Simulation summary

compound  space group  case  method  remark  result  experiment
palmierite-type V<sub>2</sub>Sr<sub>3</sub>O<sub>8</sub>  -  Ni dopant on a vanadium site, 1 in 4  GGA-PBEsol  -  calculated maximum bandgap in the neighbourhood of the Fermi energy 1.663 eV  undoped V2Sr3O8 (R-3m): band gap 3.45 eV (powder, 295 K, UV-visible diffuse reflectance)
L12 FeNi<sub>3</sub>  Pm-3m  Nb dopant on a Ni site, 1 in 24  GGA-PBEsol  -  cell parameter a 3.511 angstrom; ⟨d<sub>NN</sub>⟩ (dopant site, 12-fold coordination) 2.539 angstrom; lattice volume change on a per-atom basis 1.927 %  -
K2OsBr6  C2/m  (001) surface, 11.9 Å film  PET-OMat-S (machine-learned potential)  -  γ<sub>surf</sub> 0.04 J/m²  -
L12 Cu<sub>3</sub>Au  -  -  mBEEF  -  electronic density of states near the Fermi level (within about 0.4 eV) 0.282 states/eV per atom  -
Al<sub>8</sub>In<sub>8</sub>S<sub>15</sub>I  Cm  -  GGA-PBEsol  -  cell parameter a 13.24 angstrom; b-axis lattice constant 11.82 angstrom; cell length c 10.33 angstrom  -
Ga3PSb2  R3  neutral O interstitial, 24-atom cell  SCAN+rVV10  -  calculated E<sub>gap</sub> (HOMO-LUMO) 0.000 eV  -
WPd2Ag  P4/mmm  neutral Ag vacancy, 32-atom cell, from the pure elements  GGA-PBEsol  -  E<sub>f</sub> 1.37 eV  -
MoTiHfSi<sub>6</sub>  P2  neutral Mo antisite on the Hf site, 36-atom cell  HSE  -  electronic density of states near the Fermi level (within about 0.4 eV) 0.228 states/eV per atom  -
SrO  -  slab model of the (10-11) surface, about 15 Å thick, with Se for the outermost O  r²SCAN-L  -  E<sub>vac</sub> − E<sub>CBM</sub> 5.25 eV  -
Co<sub>3</sub>Ti<sub>5</sub>  P6<sub>3</sub>/mcm  neutral missing Ti atom (8-fold site), 32-atom cell  r²SCAN  -  electronic density of states near the Fermi level (within about 0.4 eV) 1.031 states/eV per atom  -
InAu<sub>2</sub>Mg<sub>4</sub>  R-3m  -  rev-vdW-DF2  doubtful: it includes the strain energy of another functional's geometry  enthalpy of formation -0.40 eV per atom  -
B<sub>4</sub>P<sub>2</sub>AsSb  P-4m2  S dopant on an As site, 1 in 8  HSE  -  calculated maximum bandgap in the neighbourhood of the Fermi energy 1.190 eV; calculated E<sub>gap</sub> (HOMO-LUMO) 0.000 eV  -
Rh<sub>2</sub>CoTe<sub>4</sub>  -  slab model of the (001) surface, about 12 Å thick (on the ordered crystal's own axes), with S for the outermost Te  r²SCAN  -  electronic density of states near the Fermi level (within about 0.2 eV) 0.683 states/eV per atom  -
PtRhLa<sub>2</sub>P<sub>2</sub>  P3m1  neutral missing Rh atom, 54-atom cell  HSE  -  electronic density of states near the Fermi level (within about 0.4 eV) 0.260 states/eV per atom  -
HgCu<sub>2</sub>Br<sub>3</sub>I  P1  neutral missing Cu atom (site 1 of 2), 35-atom cell, from the pure elements  PET-MAD-S 1.6 (machine-learned potential)  -  E<sub>f</sub> -0.18 eV  -
HfIr2Ga  Fmmm  -  PET-OMat-S (machine-learned potential)  -  bulk modulus K 213 GPa  -